DFT results

crystal & space group & system & lab value & method & remark & calculated energy gap [eV] \\
\hline
(010) Pt$_{3}$SSe$_{3}$Te$_{2}$ surface & Cm & 5.8 Å film & - & HSE06 hybrid DFT & - & 0.00 \\
Sr2CrNbO6 & Fm-3m & - & band gap 2.36 eV (diffuse reflectance) & HSE06 hybrid DFT & not the ground state & 3.28 \\
Hg2SSe & I-42d & (110) surface, 8.5 Å film & - & HSE06 hybrid DFT & - & 1.39 \\
ordered Al$_{0.5}$In$_{0.25}$Ga$_{0.25}$N & I$\bar{4}$ & - & - & HSE06 hybrid DFT & - & 3.32 \\
(001) MoTi$_{5}$ surface & P$\bar{1}$ & 13.2 Å film & - & r2SCAN+SOC & - & 0.00 \\
(100) AgPt$_{8}$ surface & I4/mmm & 5.0 Å film & - & DFT (PBEsol) & - & 0.00 \\
(110) Mn$_{2}$NbHf surface & Fm$\bar{3}$m & 4.3 Å film & - & optB88-vdW & - & 0.00 \\
(001) InRbPo surface & Cmcm & 13.8 Å film & - & HSE06 hybrid DFT & - & 0.66 \\
(110) Ni$_{3}$Pt$_{5}$Fe$_{2}$ surface & P4/mmm & 7.6 Å film & - & HSE06 hybrid DFT & - & 0.00 \\
(11$\bar{2}$0) Zn$_{2}$MgSrSi$_{2}$ surface & P$\bar{3}$m1 & 6.3 Å film & - & HSE06 hybrid DFT & - & 0.00 \\
Sn$_{2}$ZnLu & - & (100) surface slab, about 8 Å thick & - & r2SCAN meta-GGA & - & 0.00 \\
CrB (chromium monoboride) & - & (100) surface slab, about 9 Å thick, with Mo for the outermost Cr & - & HSE06 hybrid DFT & - & 0.00 \\